Computed values

Within r2SCAN, CoSO4 (Cmcm) (-2.4% biaxial strain in the (100) plane) is found to have a unit cell dimension a of 5.264 Å, a cell length b of 7.671 Å, a lattice parameter c of 6.343 Å, a ρ_calc of 4.019 g/cm³, a mean distance to the closest neighbouring atom of 1.557 Å and a d_min(S–first shell) of 1.458 Å. Experiment gives CoSO4 (Cmcm) a = 5.198 Å (298 K, powder X-ray diffraction, on the paper's own axes). Experiment gives unstrained CoSO4 (α, Cmcm) a density of 3.86 g/cm³ (298 K, crystallographic). Within PBE, Al₄Fe₃Ga₄Pr₃ (Immm) is found to have a unit cell dimension a of 4.343 Å, a cell length b of 9.403 Å and a lattice parameter c of 12.91 Å. Within r2SCAN, Al₂O₇Zr₂ (C2/m) (under 8 GPa) is found to have a unit cell dimension a of 7.511 Å, a cell length b of 6.986 Å, a lattice parameter c of 5.051 Å, a ρ_calc of 4.517 g/cm³, a mean distance to the closest neighbouring atom of 1.801 Å and a d_min(Al–first shell) of 1.713 Å. Br₂Ni₂OS (Pmm2) (under 4.5 GPa) was studied in rev-vdW-DF2, where its unit cell dimension a equals 3.276 Å, its cell length b equals 4.221 Å, its lattice parameter c equals 7.273 Å, its ρ_calc equals 5.371 g/cm³, its mean distance to the closest neighbouring atom equals 2.193 Å and its d_min(Br–first shell) equals 2.346 Å.